Q: What does PBE+D3(BJ) give for trigonal Ga4 S2 Se1 Te1 in #156?
A: The minimum optical phonon frequency ω$_{min}$ at the Γ point (imaginary modes negative) is 21.26 1/cm.

As measured, ThO2 (Fm-3m) has a band gap of 5.5 eV (approximate).
Task: estimate the DFT-LDA result for tetragonal thorium dioxide (ThO$_{2}$) in #136.
Answer: computed minimum direct band gap 4.112 eV

Task: estimate the DFT (PBE) result for tetragonal Co1 Mn1 Sn4 in #97 ((110) in-plane biaxial strain of +0.75%) (remark: doubtful).
Answer: a 6.595 Å, c 5.414 Å, ρ 8.303 g/cm³, mean nearest-neighbor separation 2.780 Å, shortest Mn–X distance (X in the first shell) 2.707 Å and d$_{max}$ from Mn to its first coordination shell 2.826 Å

Task: estimate the DFT-LDA result for rhombohedral As1 Br1 Mg2 in #160.
Answer: ΔH$_{f}$ -0.82 eV atom⁻¹

When As2 Eu1 In2 (P63/mmc) is measured, a = 4.207, c = 17.889 Å (90 K, diffraction) and the density is 6.438 g/cm³ (hexagonal, single crystal, 90 K, calculated from X-ray cell).
Task: estimate the DFT (PBEsol) result for hexagonal As2 Eu1 In2 in #194.
Answer: a 4.210 Å, c 17.51 Å, ρ 6.567 g/cm³, mean nearest-neighbor separation 2.768 Å, shortest As–X distance (X in the first shell) 2.703 Å and d$_{max}$ from As to its first coordination shell 3.027 Å

Task: estimate the DFT (PBEsol) result for CsCl-type lithium auride in #221 (shear strain of +1.2% between the [001] and [110] directions).
Answer: computed energy band gap 0.00 eV

Task: estimate the r2SCAN meta-GGA result for orthorhombic Ge1 O8 Si1 Ti2 in #44.
Answer: d$_{max}$ from Ge to its first coordination shell 1.942 Å

Task: estimate the SevenNet-0 (machine-learned potential) result for tetragonal Ge4 Si3 Sn1 in #121 (shear strain of +2.4% between the [001] and [110] directions) (remark: without LO-TO splitting).
Answer: ω$_{max}$(Γ) 336 1/cm

Task: estimate the DFT (PBEsol) result for monoclinic Ge1 Ni3 Pt1 Si3 in #6 ((001) in-plane biaxial strain of -1%).
Answer: d$_{max}$ from Ni to its first coordination shell 2.823 Å and strain perpendicular to the (001) plane 1.037 %

Task: estimate the DFT-LDA result for Ta5NbN3 in Cm (-1% biaxial strain in the (001) plane).
Answer: volume 12.7 Å³/atom

Q: What does DFT-LDA give for hexagonal Ge1 Ir6 Si1 Ta1 in #174 (remark: doubtful: it includes the strain energy of another functional's geometry)?
A: The ΔH$_{f}$ is -0.27 eV atom⁻¹.

Q: What does PET-MAD-S 1.6 (machine-learned potential) give for orthorhombic Ge8 Pb3 Si5 in #25 (remark: without LO-TO splitting)?
A: The ω$_{max}$(Γ) is 379 1/cm.